Computed values

r²SCAN+D3(BJ) run on Ba3MoO6 [C2/m], -1% biaxial strain in the (010) plane finished: static ε_r = 42.0
GGA-PBEsol run on Ga2In3P3Sb2 [R3m], uniaxially strained by +1% along [1-100] (remark: without LO-TO splitting) finished: ω_max(Γ) = 344 cm⁻¹
GGA-PBEsol run on perovskite TaKO3, uniaxially strained by +1% along [110] (remark: without LO-TO splitting) finished: ω_max(Γ) = 533 cm⁻¹; vs experiment: unstrained TaKO3 (Pm-3m): highest zone-centre phonon 543 cm⁻¹ (powder, 300 K, infrared reflectivity)
GGA-PBEsol run on W2Nb2C3 [R3m] (remark: without LO-TO splitting) finished: ω_max(Γ) = 694 cm⁻¹